Computed values

| formula | space group | case | functional | remark | result | measured |
|---|---|---|---|---|---|---|
| Ti2SnO6 | C222 | - | PET-OMAD-S (machine-learned potential) | - | volume 20.8 Å³ per atom | - |
| Pb$_2$TiMnO$_6$ | P4/mmm | under biaxial strain of +2% in the (001) plane | DFT (PBE) | - | lattice constant a 4.013 Å; lattice constant c 7.675 Å; density 8.236 g/cm³; mean distance to the nearest neighbour 2.109 Å; shortest distance from Mn to its first shell of neighbours 1.873 Å; longest distance from Mn to its first shell of neighbours 2.007 Å | - |
| half-Heusler ZrCoBi | - | under uniaxial strain of -1.5% in the [110] direction | GW (G0W0 from PBE) | - | theoretical smallest direct gap 1.876 eV | - |
| Cs$_2$MoNaF$_6$ | Fm-3m | under biaxial strain of +2.4% in the (111) plane | r2SCAN meta-GGA | - | lowest optical phonon at the zone centre (negative if imaginary) 68.87 cm⁻¹ | - |
| Heusler MnCo$_2$Sb | - | - | PET-OMat-S (machine-learned potential) | - | bulk modulus 151 GPa | - |
| AgWP$_2$Se$_6$ | C2 | - | r2SCAN+rVV10 | - | theoretical band gap 0.00 eV | - |
| vanadium(III) oxyfluoride (VOF) | P2$_1$/c | - | revTPSS | - | theoretical band gap 0.34 eV | - |
| Sn$_2$Si$_4$CGe$_5$ | Cm | - | PET-MAD-S 1.6 (machine-learned potential) | - | formation energy 0.24 eV per atom | - |
| Ga$_3$NO$_3$ | P6$_3$/m | under biaxial strain of -0.5% in the (0001) plane | GLLB-SC | - | theoretical smallest direct gap 1.540 eV | - |
| LiInSeTe | P3m1 | - | DFT (PBEsol) | - | formation energy -0.68 eV per atom | - |
| HfTiC | R3m | - | PET-MAD-S 1.6 (machine-learned potential) | - | lowest optical phonon at the zone centre (negative if imaginary) 183.4 cm⁻¹ | - |
| LaZn2Si2 | Imm2 | - | DFT (PBE) | - | density of states within about 0.2 eV of the Fermi level 0.277 states/eV per atom | - |
| Hf$_3$VS$_8$ | P-3m1 | under biaxial strain of +2% in the (0001) plane | rVV10 | - | volume 22.2 Å³ per atom | - |
| spinel MnCr2S4 | Fd-3m | - | DFT (PBEsol) | not the ground state | magnetic moment 1.57 μB per atom | net moment = 0.176 μB/atom (roughly, in a non-collinear structure of the Yafet–Kittel type, at 1.8 K, by SQUID magnetometry, on a single crystal) |
| Ba$_2$SrTi$_3$O$_9$ | P4mm | +3% biaxial strain in (100), no Poisson relaxation | DFT (PBEsol) | - | theoretical band gap 1.79 eV | - |
| HgGaSn$_2$O$_6$ | R3 | +3% biaxial strain in (0001), no Poisson relaxation | DFT (PBEsol) | - | density of states within about 0.2 eV of the Fermi level 0.108 states/eV per atom; energy relative to the unstrained cell 24.67 meV/atom; mean in-plane stress, positive in tension 10.32 GPa | - |
| gallium tantalate (GaTaO$_4$) | Cmc2$_1$ | under biaxial strain of -1% in the (010) plane | DFT (PBE) | - | energy relative to the unstrained cell 1.633 meV/atom; mean in-plane stress, positive in tension -1.833 GPa | - |
| Sr$_2$Cu$_3$O$_4$I$_2$ | I4/mmm | - | r2SCAN meta-GGA | doubtful | density of states within about 0.4 eV of the Fermi level 0.190 states/eV per atom; largest spin moment on one atom 0.614 μB | - |
| ErCuNiSi$_2$ | I-4m2 | - | MACE-MPA-0 (machine-learned potential) | - | volume 15.3 Å³ per atom | - |
| Hf3VC2N2 | R3m | - | r2SCAN meta-GGA | - | density of states within about 0.2 eV of the Fermi level 0.334 states/eV per atom | - |
| Ta$_2$NbCN$_2$ | Imm2 | under biaxial strain of +2% in the (001) plane | vdW-DF-C09 | - | density of states within about 0.4 eV of the Fermi level 0.248 states/eV per atom | - |
| Ga$_3$AlP$_3$Sb | Amm2 | - | GFN1-xTB (tight binding) | - | elastic Debye temperature 335.3 K | - |
| Sr$_2$TiSnO$_6$ | I4/m | - | DFT-LDA | - | theoretical smallest direct gap 3.212 eV | - |
| Al$_2$AsN | P4/mmm | under uniaxial strain of -1.5% in the [100] direction | DFT-LDA | - | density of states within about 0.2 eV of the Fermi level 0.161 states/eV per atom; mean Fermi velocity 4.037 10⁵ m/s; energy relative to the unstrained cell 1.638 meV/atom; uniaxial stress, positive in tension -2.662 GPa | - |